First-principles data

compound & symmetry & lab value & method & volume per atom [A^3/atom] \\
\hline
monoclinic Li2FeSiO4 (lithium iron silicate) & #4 & Li2FeSiO4 (Pmn21): volume 10.44 Å³/atom (diffraction) & r2SCAN+U & 10.4 \\
hexagonal OsIrB2 & #187 & - & r²SCAN & 10.5 \\
cubic LiMgPdGe & #216 & - & GGA-PBE & 15.4 \\
rhombohedral RbClO3 (rubidium chlorate) & #160 & volume 17.51 Å³/atom (diffraction) & HSE06 & 18.8 \\
cubic MnPd3N & #221 & - & r²SCAN & 14.0 \\
tetragonal FeNi2Pt & #123 & - & r2SCAN+rVV10 & 12.1 \\
KLaO2 & P63/mmc & KLaO2 (R-3m): volume 18.49 Å³/atom (diffraction) & r2SCAN+rVV10 & 18.4 \\
monoclinic CuTa2S6 & #12 & - & rev-vdW-DF2 & 19.3 \\
VF3 & R-3c & volume 12.95 Å³/atom (diffraction) & r²SCAN & 12.5 \\
tetragonal YTaO4 (yttrium tantalate) & #141 & YTaO4 (P2/c): volume 12.21 Å³/atom (diffraction) & GGA-PBE & 14.9 \\
tetragonal CsOsTeO6 & #91 & - & HSE06+D3 & 14.3 \\
monoclinic Ag2SnTe3 & #9 & - & r²SCAN & 33.6 \\
defect chalcopyrite cobalt thiogallate & - & - & r²SCAN & 20.7 \\
tetragonal BaNb2(CN)8 & #89 & - & GGA-PBEsol & 15.7 \\
tetragonal LiMgCrF6 & #102 & - & r2SCAN+U & 10.6 \\
trigonal CaGa4As4 & #164 & - & GGA-PBE & 23.8 \\